DFT results

Within GFN1-xTB (tight binding), SiGe (Pmma) (+1.8% shear strain between [010] and [100]) (remark: without LO-TO splitting) is found to have a top optical phonon of 434 cm⁻¹. Experiment gives Si0.5Ge0.5 (diamond-type random alloy, Fd-3m) a highest zone-centre phonon of 490 cm⁻¹ (film, 300 K, Raman scattering).
Sn4C3Ge (P-43m) was studied in PBE+D3(BJ) (remark: without LO-TO splitting), where its top optical phonon equals 505 cm⁻¹.
cubic RbCaCl3 was studied in MACE-MPA-0 (machine-learned potential) (remark: without LO-TO splitting), where its top optical phonon equals 247 cm⁻¹.
Within DFT (PBEsol), LuGaPAs (Pmm2) (+0.8% biaxial strain in the (010) plane) (remark: without LO-TO splitting) is found to have a top optical phonon of 310 cm⁻¹.